| Formula | Symmetry | System | Method | Remark | Result | expt. |
|---|---|---|---|---|---|---|
| MnNiP | P4/nmm | - | RPA@PBEsol | doubtful: it includes the strain energy of another functional's geometry | formation energy -0.49 eV/atom | - |
| GdHgGa | P63/mmc | +2% uniaxial strain along [1-100] | PBEsol | - | net magnetization 2.47 Bohr magnetons per atom | - |
| C₁₄H₁₀N₄O₄ | P1̄ | at 0.5 GPa | HSE06+D3 | - | volume 10.1 A^3/atom | C14H10N4O4 (P-1) at ambient pressure: volume = 10.53 Å³/atom (298 K, diffraction) |
| Cd2HgZnS4 | Pm | - | PBEsol | - | electron band mass 0.09 m_e | - |
| Pb₅S₂SeTe₂ | I4mm | +3% biaxial strain in the (110) plane | AK13 | - | computed energy gap 1.56 eV | - |
| NaCu₂VS₄ | P4̄2m | on the lattice of NaCu2VSe4 | LDA | - | electron band mass 2.60 m_e | - |
| thoreaulite (Ta₂SnO₆) | - | -4.5% biaxial strain in the (010) plane | PET-OMAD-S (machine-learned potential) | - | volume 12.2 A^3/atom | unstrained Ta2SnO6 (Cc): volume = 12.85 Å³/atom (diffraction) |
| full-Heusler MnCo₂Si | - | -1% biaxial strain in the (111) plane | LDA | - | volume 10.3 A^3/atom | unstrained MnCo2Si (Fm-3m): volume = 11.09 Å³/atom (diffraction) |
| AgCuIn | I4/mmm | - | PBEsol | - | formation energy 0.06 eV/atom | - |
| MoNi₅ | P6̄2m | - | LDA (VWN) | - | density of states within about 0.2 eV of the Fermi energy 1.156 states/eV per atom | - |
| Ba₂LaSbO₆ | P4/mmm | - | r2SCAN-L | - | volume 16.9 A^3/atom | - |
| In₃Sn₄ | C2/m | - | PBEsol | - | average nearest-neighbor distance at the 8-coordinate In site 3.121 angstrom | - |